Task: estimate the rigid-ion Morse (force field) result for BaSrZrTiO₆ [Pmmm].
Answer: bulk modulus 172 GPa

Task: estimate the PET-OMat-S (machine-learned potential) result for Ti2VCN2 [Immm].
Answer: bulk modulus 274 GPa

Task: estimate the SevenNet-l3i5+D3(BJ) (machine-learned potential) result for In3GaN4 [P-43m].
Answer: bulk modulus 142 GPa

Q: What does SevenNet-l3i5 (machine-learned potential) give for Al3InN4 [Cmmm]?
A: The bulk modulus is 240 GPa.

Task: estimate the PET-OMAD-S (machine-learned potential) result for rocksalt tin monophosphide [Fm-3m].
Answer: bulk modulus 78 GPa

Task: estimate the AM05 result for zincblende cuprous bromide.
Answer: bulk modulus 49 GPa
Experiment gives it a bulk modulus of 36.6 GPa (powder, high-pressure neutron diffraction).

Task: estimate the DFT-PBEsol result for Cd₆SeS₅ [P31m].
Answer: bulk modulus 60 GPa

Q: What does PET-MAD-S 1.6 (machine-learned potential) give for Mo₂WAl [Imm2]?
A: The bulk modulus is 203 GPa.